DFT results

We ran DFT (r2SCAN) on GaZnCsF₆(011) surface [#74] and found that its surface energy σ is 0.51 J m-2. When Cd4ZnTe5 [R3m] is calculated with DFT (r2SCAN), the average volume per atom is 33.8 Å³/atom. We ran DFT (r2SCAN) on NiBaO₃ [#221] and found that its reflectance contrast between polarisations at 555 nm is 0 points. When Ir₃Si [#140] is calculated with DFT (PBEsol), the average volume per atom is 13.6 Å³/atom. When NiCdF₆ [#148] is calculated with r2SCAN+U, the magnetic moment is 0.00 μB per atom. When tetragonal WBaO₄ is calculated with r2SCANh, the magnetic moment is 0.00 μB per atom. When FeNa₂F₅ [#15] (gap: HSE06, wavelength: 203, period: 105, width: 32, height: 158) is calculated with Meep, on r2SCAN+U with the gap of HSE06, the wire-grid polarizer extinction ratio at 203 nm is 3.8 dB and the WGP transmittance at 203 nm is 73 %. When ThCu₂Sr₂Se₅ [#12] is calculated with r2SCAN+rVV10, the r2SCAN Boltzmann-transport lattice thermal conductivity κl along the best-conducting direction at 300 K is 1.95 W/(m K). We ran Meep, on r2SCAN+rVV10 with the gap of HSE06 on Sr2La2O5 [Cmce] and found that its efficiency of one zone of a flat lens at a wavelength of 532 nm is 28 %. We ran r2SCAN+rVV10 on CdH₄P₂O₄ [#15] and found that its B0 is 25 GPa. We ran hybrid DFT (HSE06) on Na₂GeSe₃ [#14] and found that its calculated band gap is 2.66 eV. Experimentally, it has a band gap of 2.6 eV (absorption edge in optical transmission). We ran r2SCAN+U on VSnO₄ [#109] and found that its largest atom-resolved magnetic moment is 0.84 μ_B, its volume magnetization μ0M is 0.00 T and its E(lowest non-FM order) − E(FM) is -1 meV per magnetic atom. We ran r2SCAN+rVV10 on In₅KS₈ [#12] and found that its average volume per atom is 23.5 Å³/atom. We ran DFT (r2SCAN) on CdCN₂ [#166] and found that its volumetric mass density is 4.80 g/cm³, its E_hull (compound itself excluded from the hull) is -12 meV per atom and its cohesive energy (E_coh) is 4.58 eV atom⁻¹. We ran r2SCAN+rVV10 on ordered Cd₀.₅Zn₀.₅Te₀.₂₅Se₀.₇₅ [#5] and found that its volumetric mass density is 5.61 g/cm³, its E_hull (compound itself excluded from the hull) is 25 meV per atom and its cohesive energy (E_coh) is 2.77 eV atom⁻¹. When ZnSrSe₂ [#31] is calculated with ensemble Monte Carlo (on r2SCAN's valleys corrected by HSE06), the transient electron drift velocity averaged over the initial 50 nm at 100 kV/cm is 0.89 10⁷ cm/s and the electron drift velocity at 100 kV/cm is 0.96 10⁷ cm/s. We ran DFT (r2SCAN) on Dy₂O₂Te [#139] and found that its shear modulus is 44 GPa and its elastic modulus (E) is 114 GPa. When Zr3SnO8 [Fmm2] is calculated with an optimally tuned hybrid (PBE-based, with a spin-orbit correction), the calculated difference between the minimum direct gap and the fundamental gap with the optimally tuned hybrid functional is 0.10 eV. We ran DFT (r2SCAN) on Si₂BAs [#122] and found that its r2SCAN Boltzmann-transport lattice thermal conductivity κl along the best-conducting direction at 300 K is 89.42 W/(m K) and its κL(isotopically pure)/κL(natural) − 1 (r2SCAN, 300 K) is 2.55 %. When monoclinic Ag₂CO₃ (temperature: 300) is calculated with Boltzmann equation in the hybrid HSE06+D3 (remark: relaxed again to an a axis 7% shorter than its try's), the mean relative phonon linewidth at 300 K (BTE, HSE06) is 12.01 %. We ran perturbation theory (r2SCAN) on RuSe₂ [#205] and found that its ε∞ used in AMSET is 16.4. When α-AlLi₃H₆ is calculated with r2SCAN+rVV10, the magnetic moment is 0.00 μB per atom. When FeSbS [P21/c] is calculated with Boltzmann equation in r2SCAN+rVV10, the fractional contribution of intermode tunnelling to κph at T = 300 K from the phonon Boltzmann equation in r2SCAN is 0.54 %, the anisotropy factor κ_lat(max)/κ_lat(min) at T = 300 K from the BTE with the r2SCAN meta-GGA is 1.21, the r2SCAN BTE phonon thermal conductivity κph in the direction of poorest heat conduction at 300 K is 16.81 W/(m K), the average phonon linewidth-to-frequency ratio at 300 K from the Boltzmann transport equation with r2SCAN is 0.40 % and the Tr(κL)/3 at 300 K from DFT (r2SCAN) and the Boltzmann transport equation is 18.09 W/(m K). When TiNiLiO₄ [#74] (temperature: 300) is calculated with Boltzmann equation in r2SCAN+U, the mean fractional phonon linewidth ⟨Γ/ω⟩ at T = 300 K from r²SCAN+U is 3.7 % and the off-diagonal share of the phonon thermal conductivity at 300 K in an r2SCAN+U BTE calculation is 9.10 %.